ordered AgIn0.0625Ga0.9375Se1.5S0.5 [#1] was studied in HSE06, where its ΔHf equals -0.59 eV/atom.
Ac1 Ir2 Zn4 [#136] was studied in r²SCAN, where its ΔHf equals -0.46 eV/atom.
SrHfO3 [Pnma] (no spin) was studied in r²SCAN, where its ΔHf equals -3.65 eV/atom. Measurements on SrHfO3 (Pnma) find a formation enthalpy of -1784 kJ/mol (298 K, Kubaschewski's thermochemical tables).
Within HSE06, Ga1 O3 Sc1 [#12] is found to have a ΔHf of -2.86 eV/atom.
Ca5 Ge3 O11 [#2] was studied in r2SCAN+rVV10, where its ΔHf equals -2.77 eV/atom.
Within r2SCAN+rVV10, As7 In24 Ni1 Se48 [#1] is found to have a ΔHf of -0.50 eV/atom.
Ag2 Ge1 Hg1 Te4 [#82] was studied in HSE06+D3, where its ΔHf equals -0.10 eV/atom.
Within r²SCAN, Lu15 O56 Sc1 Zr16 [#5] is found to have a ΔHf of -3.67 eV/atom.
calcite-type ScBO3 [R-3c] was studied in r2SCAN+U, where its ΔHf equals -3.36 eV/atom.
Cu1 Mo3 Nb8 O32 [#1] was studied in r²SCAN, where its ΔHf equals -2.35 eV/atom.
Within r2SCAN+rVV10, C1 F1 O3 Tl3 [#4] is found to have a ΔHf of -1.41 eV/atom.
Within r²SCAN, La1 Na1 P2 S6 [#163] is found to have a ΔHf of -1.05 eV/atom.
ordered Mg0.5Cd0.5Se [#115] was studied in r2SCAN+rVV10, where its ΔHf equals -1.09 eV/atom.
Within r²SCAN, Cu16NiGa15Se24S8 [P1] is found to have a ΔHf of -0.58 eV/atom.
Within r2SCAN+U, O32 Ru1 Sr16 V7 [#12] is found to have a ΔHf of -2.94 eV/atom.
orthorhombic chromium vanadate was studied in r2SCAN+U, where its ΔHf equals -2.37 eV/atom.